We ran HSE06 on a random alloy of SrW0.75Cr0.25O4 (I41/a) and found that its computed electronic band gap is 4.25 eV.

We ran HSE06 on the random-alloy phase of Ba2Ir0.267Sn0.733O4 (I4/mmm, #139) and found that its computed electronic band gap is 1.25 eV.

We ran HSE06 on a random alloy of AlSb0.891P0.109 (F-43m) and found that its computed electronic band gap is 1.70 eV.

When palladium diselenide (C2/c, #15) is calculated with r2SCAN, the computed electronic band gap is 0.14 eV. When PdSe2 (layered pentagonal, Pbca) is measured, the band gap is 0.5 eV (optical transmission and reflection).

We ran HSE06 on the random-alloy phase of Ni0.667Cu0.333Nb2O6 (Pbcn, #60) (remark: The cell didn't keep the structure that is given, since the atoms of one kind of site moved 0.08 Å together, so its values are those of a distorted form) and found that its computed electronic band gap is 3.43 eV.

When the random-alloy phase of InP0.111Sb0.889 (F-43m, #216) is calculated with HSE06, the computed electronic band gap is 0.38 eV.

We ran HSE06 on the random-alloy phase of Al4C2.25Si0.75 (R-3m, #166) (remark: The cell didn't keep the structure that is given, since its atoms moved up to 1.3 Å from their sites, so its values are those of a distorted form) and found that its computed electronic band gap is 0.57 eV.

We ran HSE06 on the random-alloy phase of Cu2MgSiSe0.417S3.583 (Pmn2_1, #31) and found that its computed electronic band gap is 2.96 eV.